Ga2 O5 Pb1 in #15
functional: DFT-HSE06
calculated least direct gap: 2.60 eV
density: 7.82 g/cm³

disodium tetrafluoroberyllate in #40
functional: DFT-HSE06
calculated least direct gap: 9.12 eV

Br4 Cd1 Mn2 Pb2 Se3 in #12
functional: HSEsol
calculated least direct gap: 2.84 eV
density: 6.39 g/cm³
energy above competing phases: 53 meV/atom

calcium wolframate in #63
functional: r2SCAN0
calculated least direct gap: 7.33 eV
density: 5.42 g/cm³
energy above competing phases: 97 meV/atom
measured: CaWO4 (scheelite, I41/a): density = 6.06 g/cm³ (298 K)

chalcopyrite magnesium silicon arsenide
functional: DFT-HSE06
calculated least direct gap: 1.82 eV
calculated band gap with spin-orbit coupling: 1.77 eV
density: 3.59 g/cm³
energy above competing phases: -13 meV/atom
measured: band gap = 1.83 eV

As4 Rb5 Ta1 Tl2 in #62
functional: DFT-HSE06
calculated least direct gap: 2.11 eV

Ir1 Na1 O2 in #166
functional: DFT-HSE06
calculated least direct gap: 3.48 eV
calculated band gap with spin-orbit coupling: 3.21 eV

B3 Ba1 F2 N3 in #147
functional: DFT-HSE06
calculated least direct gap: 6.04 eV
calculated band gap with spin-orbit coupling: 5.71 eV

Ag1 As2 Na1 Th1 in #156
functional: DFT-r2SCAN
calculated least direct gap: 1.76 eV
calculated band gap with spin-orbit coupling: 1.14 eV

Mg2 S8 Sb1 Sc3 in #166
functional: DFT-HSE06
calculated least direct gap: 2.15 eV
density: 2.99 g/cm³
energy above competing phases: 31 meV/atom

Ruddlesden-Popper dibarium stannate in #139
functional: DFT-HSE06
calculated least direct gap: 4.81 eV
density: 6.64 g/cm³
energy above competing phases: -31 meV/atom
measured: Ba2SnO4 (I4/mmm): density = 6.4 g/cm³ (nanostructure, experimental, nanocrystalline powder, hydrostatic in toluene)

MgZnTe2 in R3m
functional: DFT-HSE06
calculated least direct gap: 2.46 eV
calculated band gap with spin-orbit coupling: 2.16 eV

Be2Si7S16 in I-42m
functional: DFT-HSE06
calculated least direct gap: 4.03 eV
density: 2.08 g/cm³
energy above competing phases: 40 meV/atom

Cu2Ta4O11 in C2/c
functional: r2SCAN+U
calculated least direct gap: 2.24 eV

B1 N1 O2 Si1 in #46
functional: DFT-r2SCAN
calculated least direct gap: 5.53 eV

Li3Cu3SeS2 in Cmcm
functional: DFT-HSE06
calculated least direct gap: 1.98 eV
calculated band gap with spin-orbit coupling: 1.97 eV

Fe1 Ir1 Sb5 Te1 in #12
functional: DFT-HSE06
calculated least direct gap: 0.63 eV
calculated band gap with spin-orbit coupling: 0.48 eV

ordered Ga₀.₅Al₀.₅N in #156
functional: DFT-r2SCAN
calculated least direct gap: 3.39 eV

Ge1 Pt1 Zr1 in #216
functional: DFT-HSE06
calculated least direct gap: 2.47 eV

Al1 Be2 Cu1 Se4 in #82
functional: DFT-HSE06
calculated least direct gap: 3.01 eV
calculated band gap with spin-orbit coupling: 2.92 eV

As4 Cs4 Li2 Ni1 W1 in #23
functional: DFT-HSE06
calculated least direct gap: 1.13 eV

H4 Pt1 Sr1 in #123
functional: r2SCAN+rVV10
calculated least direct gap: 0.42 eV

Ca1 Pb3 S1 Se3 in #221
functional: r2SCAN+rVV10
calculated least direct gap: 0.52 eV

ordered ZnTe₀.₈Se₀.₂ in #156
functional: HSE06+D3
calculated least direct gap: 1.54 eV
calculated band gap with spin-orbit coupling: 1.23 eV
density: 5.74 g/cm³
energy above competing phases: 24 meV/atom